Calculated properties

Calculations on boron on the carbon site in rock-salt titanium monocarbide (space group Fm-3m) (1/16 substitution) with DFT (PBEsol) yield a substitution energy of 1.16 eV.

With DFT (PBEsol), we obtain for FeB-type titanium monosilicide(010) (5.4 Å thick layer) a mean distance to the nearest neighbour of 2.431 Å, a distance between the film's outermost nuclei of 3.857 Å and a shortest distance between two atoms of 2.361 Å.

Calculations on calcium on the strontium site in rhombohedral ordered Ba0.5Sr0.5F2 (space group R-3m) (1/4 substitution) with HSE06@PBE yield a computed widest gap near the Fermi level of 8.449 eV and a computed gap between filled and empty levels of 8.449 eV.

Calculations on the (10-10) surface of alpha-NiS (space group P63/mmc) (5.9 Å film) with DFT (PBE) (remark: doubtful) yield a density of states within about 0.2 eV of the Fermi level of 0.545 states/eV per atom.

In experiments on the (110) surface of GaP (F-43m), the surface energy is 1.5 J/m² (single crystal, (110) face, indentation bend fracture). With DFT (PBEsol), we obtain for the (110) surface of zinc-blende GaP (space group F-43m) (5.8 Å film) a surface energy of 0.94 J/m2.

With PET-OMAD-S+D3(BJ) (machine-learned potential), we obtain for a 2D slab of rhombohedral Zr2TiS3Se3 (space group R3) (layer count 1) a cleavage energy of 0.76 J/m2.

Calculations on trigonal Sr4Al3GaSi4H4 (space group P3m1) with HSE06@PBE yield a computed band gap of 0.94 eV.

With MACE-MPA-0 (machine-learned potential), we obtain for a neutral oxygen vacancy defect (site 2 of 8) in triclinic Ge2SnSiO8 (space group P1) (36 atoms per supercell, pure elements as reference) a formation energy of 3.67 eV.

With WC, we obtain for neutral interstitial niobium in hexagonal niobium phosphide (space group P-6m2) (36-atom supercell) a density of states within about 0.4 eV of the Fermi level of 0.359 states/eV per atom.

Calculations on B2 MgLi (space group Pm-3m) with DFT (PBEsol) yield a volume of 19.8 Å³/atom.

With SevenNet-0 (machine-learned potential), we obtain for triclinic InAl5N3P3 (space group P1) a volume of 15.8 Å³/atom.

With DFT (PBE), we obtain for a neutral nickel vacancy defect in L12 Pt3Ni (32-atom supercell) a mean outward shift of the defect site's first shell of neighbours of -0.022 Å and a largest shift of a host atom of 0.022 Å.

Calculations on bromine on the sulfur site (site 2 of 2) in hexagonal dipotassium disulfide (space group P-62m) (5.56% Br-doped) with DFT (PBE) yield a lattice constant a of 8.512 Å, a lattice constant c of 6.098 Å, a mean distance from the doped site to its nearest neighbour of 3.188 Å and a change in volume per atom of 2.106 %.

Calculations on monoclinic TiGeAs2O (space group P2_1) with DFT (PBE) yield a density of 4.310 g/cm³, a mean distance to the nearest neighbour of 2.072 Å, a lattice constant a of 6.366 Å, a lattice constant b of 5.847 Å, a lattice constant c of 6.482 Å and a β of the conventional cell of 113.9 °.

Calculations on cadmium on the thallium site in rhombohedral TlIn (space group R-3m) (25% Cd-doped) with DFT-LDA yield a density of states within about 0.4 eV of the Fermi level of 0.420 states/eV per atom.

In experiments on Cu (Fm-3m), the shear modulus is 46 GPa (99.90% pure), the Young's modulus is 130 GPa (soft), the C11 is 168 GPa (fcc, single crystal, 298 K), the C12 is 121 GPa (single crystal, 300 K), the C44 is 75.4 GPa (at room temperature, by averaging published measurements, on single crystals) and the Poisson's ratio is 0.34 (fcc, 293 K). With MEAM (force field), we obtain for face-centered cubic copper a shear modulus (Hill average) of 51.51 GPa, a Young's modulus (Hill average) of 137.9 GPa, an elastic constant C11 of 176.4 GPa, an elastic constant C12 of 125.2 GPa, an elastic constant C44 of 82.06 GPa and a Poisson's ratio (Hill average) of 0.339.

With MACE-MPA-0+D3(BJ) (machine-learned potential), we obtain for rhombohedral BiSb3Se2Te4 (space group R3m) an elastic constant C44 of 23.39 GPa and a Poisson's ratio (Hill average) of 0.274.

Calculations on orthorhombic MnNiP(010) (space group Pnma) (3.4 Å thick layer) with DFT-LDA yield a density of states within about 0.2 eV of the Fermi level of 0.697 states/eV per atom, a spin polarisation near the Fermi level of -4.78 % and a largest spin moment on one atom of 3.667 μB.

With SCC-DFTB (tight binding), we obtain for beta-tin silicon(001) (space group I4_1/amd) (9.8 Å thick layer) a density of states within about 0.2 eV of the Fermi level of 0.435 states/eV per atom.

Calculations on the (110) surface of GdN (space group Fm-3m) (5.2 Å film) with DFT (PBEsol) yield a net magnetic moment of 3.50 μB/atom.

With r2SCAN+rVV10, we obtain for monoclinic TiNb2TaC4 (space group P2/m) a density of states within about 0.4 eV of the Fermi level of 0.321 states/eV per atom.

With DFT (PBEsol), we obtain for rhombohedral ordered AlP0.5Sb0.5(11-20) (space group R3m) (4.1 Å thick layer) a computed band gap of 1.80 eV.

With HSE06@PBE, we obtain for trigonal Cd5MgS5Se(10-10) (space group P31m) (12.4 Å thick layer) a computed band gap of 2.69 eV.

With BLYP, we obtain for cubic Co2CrSi (space group Fm-3m) a net magnetic moment of 1.00 μB/atom.